DFT results

r2SCAN gives CuSb (P21/m, No. 11) a lattice parameter a of 3.853 Å, a b of 3.961 Å, a lattice parameter c of 5.262 Å, a crystal density of 8.235 g/cm³, a mean nearest-neighbour (NN) spacing of 2.637 Å and a conventional unit-cell parameter β of 111.5 deg. PBEsol gives Ti2MnIr2CoAl2 (P-4m2, No. 115) an elastic constant C33 of 349.3 GPa, an elastic constant C44 of 130.4 GPa, a largest single-site spin moment (m_max) of 0.310 μB, a Poisson's ratio (Voigt–Reuss–Hill average) of 0.276, a polycrystalline longitudinal elastic wave velocity vl of 6.075 km/s and a transverse sound velocity vt of the polycrystalline aggregate of 3.381 km/s. HSE06 predicts that CuBiW2O8 (P1, No. 1) (at 10 GPa) has a calculated Eg^dir of 1.383 eV. Experiment gives CuBiW2O8 (P1) at ambient pressure a smallest direct gap of 1.91 eV (powder, UV-visible absorption). MACE-MPA-0 (machine-learned potential) gives Al4TeSe5 (C2, No. 5) a GH of 30.55 GPa, a Hill Young's modulus EH of 79.73 GPa, a Poisson's ratio (Voigt–Reuss–Hill average) of 0.305, a polycrystalline longitudinal elastic wave velocity vl of 4.771 km/s, a transverse sound velocity vt of the polycrystalline aggregate of 2.527 km/s and a Debye temperature ΘD from the average sound velocity of 300.6 K. optB88-vdW predicts that CaLu3Se4 (Cmmm, No. 65) has a cell volume per atom of 23 Å³ per atom. PBEsol gives CrZn3 (I4/mmm) (spins ferromagnetic) a lattice parameter a of 3.812 Å, a lattice parameter c of 14.80 Å, a crystal density of 7.663 g/cm³ and a mean nearest-neighbour (NN) spacing of 2.614 Å. HSE06 gives Pb3SnHg2Te6 (Cmmm, No. 65) a DOS within ~0.4 eV of EF of 0.237 states/eV per atom. HSE06 predicts that NiAu4Cu3 (Pmmm, No. 47) has a DOS within ~0.2 eV of EF of 0.279 states/eV per atom. MACE-MPA-0 (machine-learned potential) gives MgLuPd4In2 (R-3m) (remark: without LO-TO splitting) a highest Γ-point phonon frequency of 217 cm-1. HSE06 predicts that Ga5Sb2AsTe3 (Pmm2) (on the lattice of Ga5Sb2AsSe3) has a calculated Eg^dir of 0.839 eV. LDA gives MgLaNi4 (F-43m, No. 216) a calculated band gap of 0.0 eV. Measurements on MgLaNi4 (F-43m) find a band gap of 0 eV (a metal, no gap). MACE-MPA-0 (machine-learned potential) predicts that CeCuHf2N4 (Cmcm, No. 63) (+1.6% biaxial strain in the (001) plane) has an E(ε) − E(0) of 7.318 meV atom⁻¹ and a mean in-plane stress (negative in compression) of 5.804 GPa. rVV10 gives InSnCrCl6 (P3, No. 143) (+3% shear strain between [1-100] and [11-20]) a largest single-site spin moment (m_max) of 2.704 μB, an E(ε) − E(0) of 0.877 meV atom⁻¹ and a τ of 0.375 GPa. HSE06 gives Sc2Ta2BC2 (P1, No. 1) a formation energy of -0.6 eV/atom. r2SCAN gives NiCo2CuSn4 (C2/m, No. 12) a mean bond length between the Co site and its 8 nearest neighbours of 2.575 Å. MACE-MPA-0 (machine-learned potential) gives NdMgPO (R-3m, No. 166) a cell volume per atom of 19 Å³ per atom. PBEsol gives Zn6SSe2Te3 (Pmm2) (remark: doubtful) a relative permittivity εr (electronic contribution, averaged over directions) of 8.228 and a direction-averaged n(0) of 2.869. r²SCAN+rVV10 gives CrPtPdNi (P2/m, No. 10) (remark: not the ground state) a DOS within ~0.2 eV of EF of 1.108 states/eV per atom, an average band velocity magnitude at EF of 3.374 10⁵ m/s, a near-EF spin polarization of 23.34 % and a largest single-site spin moment (m_max) of 3.447 μB. PBEsol+DMFT predicts that LiRhCo2C (P4/mmm, No. 123) has a calculated band gap of 0.0 eV. SG4 predicts that Li2ZnBr2I2 (P1, No. 1) has a calculated band gap of 3.5 eV. PET-OMat-S (machine-learned potential) predicts that Cd2ZnS2Te (P3m1, No. 156) has a GH of 16.95 GPa, a Hill Young's modulus EH of 45.33 GPa, an elastic constant C11 of 67.64 GPa, an elastic constant C12 of 32.16 GPa, an elastic constant C13 of 32.68 GPa and an elastic constant C33 of 90.90 GPa. r²SCAN-L predicts that Ti2MoRuN4 (P-6m2, No. 187) has a DOS within ~0.2 eV of EF of 0.572 states/eV per atom. r2SCAN predicts that LaLi3Al2 (P6/mmm, No. 191) (+0.5% uniaxial strain along [11-20]) (remark: doubtful) has a uniaxial stress (tension positive) of -2.778 GPa. PBEsol predicts that Ag4PdCu3 (C2/m, No. 12) has a DOS within ~0.2 eV of EF of 0.278 states/eV per atom. N12 predicts that NiTe2O6F2 (P-3, No. 147) (remark: doubtful) has a hole conductivity effective mass (directional harmonic mean) of 4.212 m_e. rVV10 predicts that C18H10F2N2O4 (P-1) (at 3 GPa) (remark: without LO-TO splitting) has a highest Γ-point phonon frequency of 3223 cm-1. rev-vdW-DF2 gives W2SSe3 (Imm2, No. 44) a cell volume per atom of 20 Å³ per atom. SevenNet-l3i5 (machine-learned potential) predicts that Ag2CuSnSe4 (I-4) has a cell volume per atom of 26 Å³ per atom. PBEsol predicts that Ir3Pt2Ni (C2/m, No. 12) has a calculated band gap of 0.0 eV. r2SCAN gives NbV4Rh5 (P4/mmm, No. 123) (+2.4% uniaxial strain along [100], other dimensions held) a mean nearest-neighbour (NN) spacing of 2.654 Å, a shortest Nb nearest-neighbour distance of 2.750 Å and a distance from Nb to its farthest first-shell neighbor of 2.844 Å. r2SCAN gives NiAs-type PtSn (P63/mmc, No. 194) (+0.75% biaxial strain in the (11-20) plane) a DOS within ~0.2 eV of EF of 0.356 states/eV per atom, an average band velocity magnitude at EF of 9.982 10⁵ m/s, an E(ε) − E(0) of 1.328 meV atom⁻¹ and a mean in-plane stress (negative in compression) of 1.486 GPa. HSEsol predicts that lutetium trifluoride (P63/m, No. 176) has a calculated band gap of 10.4 eV.